Calculations on the Al2GaP2As(010) surface [Imm2] (11.7 Å slab) with HSE06@PBE yield a theoretical band-gap energy of 1.69 eV.
Calculations on a (0001) slab of Y2O3 (yttrium sesquioxide) [R-3c] (7.5 Å slab) with HSE06@PBE yield a theoretical band-gap energy of 4.28 eV. In the lab, bulk Y2O3 (bixbyite, Ia-3) shows a band gap of 5.5 eV.